Calculated properties

When B3 beryllium selenide (biaxially strained by -1.5% in the (001) plane) is calculated with r2SCAN meta-GGA, the volume per atom is 16.9 Å3/atom.

When Bi3Sb2Te (space group P-3m1) is calculated with HSE06 hybrid DFT, the volume per atom is 32.0 Å3/atom.

When SrMg2As2O8 (space group R-3) is calculated with r2SCAN meta-GGA, the volume per atom is 12.1 Å3/atom.

When Sb2Se2Te (R3m) at ambient pressure is measured, the volume is 28.79 Å³/atom (diffraction). We ran r2SCAN+D3(BJ) on Sb2Se2Te (space group R-3m) (under 1.5 GPa) and found that its volume per atom is 27.7 Å3/atom.

We ran MS-PBEl on HfWGe2Si2 (space group P4mm) and found that its volume per atom is 15.4 Å3/atom.

We ran r2SCAN meta-GGA on Ba2CaNbS6 (space group C2/m) and found that its volume per atom is 25.9 Å3/atom.

When Pd2PtSn (space group P4/mmm) is calculated with HSE06 hybrid DFT, the volume per atom is 16.0 Å3/atom.

We ran PET-MAD-S 1.6 (machine-learned potential) on Ti3IrPdIn3 (space group P-6) and found that its volume per atom is 17.9 Å3/atom.

When HfRuI2Br4 (space group C2/m) is calculated with HSE06+D3, the volume per atom is 33.2 Å3/atom.

When Hf4RuAl (space group I422) is calculated with rVV10, the volume per atom is 20.0 Å3/atom.

Experiment gives unstrained NbB (Cmcm) a volume of 11.39 Å³/atom (diffraction). We ran DFT (PBEsol) on CrB-type niobium monoboride (space group Cmcm) (biaxially strained by +3% in the (010) plane) and found that its volume per atom is 11.8 Å3/atom.

When Ta2NbRu (space group P4/mmm) (biaxially strained by -1.5% in the (100) plane) is calculated with r2SCAN meta-GGA, the volume per atom is 16.4 Å3/atom.

When L12 Pt3Cd is calculated with r2SCAN meta-GGA, the volume per atom is 16.1 Å3/atom.

We ran r2SCAN meta-GGA on Mg6HgO7 (space group Immm) and found that its volume per atom is 10.1 Å3/atom.

When NbSi (space group Pnma) is calculated with r2SCAN meta-GGA, the volume per atom is 15.4 Å3/atom.

We ran r2SCAN meta-GGA on Ag2SnPbBr6 (space group Cm) and found that its volume per atom is 36.8 Å3/atom.

We ran DFT (PBEsol) on Zn3AsBr3 (space group Pm) and found that its volume per atom is 26.9 Å3/atom.

When MoPt4 (space group I4/m) (biaxially strained by -1% in the (001) plane) is calculated with mBEEF, the volume per atom is 14.5 Å3/atom.

We ran HSE06 hybrid DFT on Sr5Ca3N4Se (space group Cm) and found that its volume per atom is 25.6 Å3/atom.

When HfNi5 (space group Cmmm) is calculated with MACE-MPA-0 (machine-learned potential), the volume per atom is 12.3 Å3/atom.

We ran HSE06 hybrid DFT on TiMnRhGe (space group F-43m) (+0.8% biaxial strain in the (001) plane) and found that its volume per atom is 13.2 Å3/atom.

We ran r2SCAN meta-GGA on MgCaZn3Se5 (space group Imm2) and found that its volume per atom is 25.6 Å3/atom.

When ordered Mg0.6Zn0.2Cd0.2 (space group Imm2) (under 2 GPa) is calculated with rMS-RPBEl, the volume per atom is 20.5 Å3/atom.

When ordered Sr0.5Ca0.5AuP (space group P-3m1) is calculated with PET-MAD-S 1.6 (machine-learned potential), the volume per atom is 22.0 Å3/atom.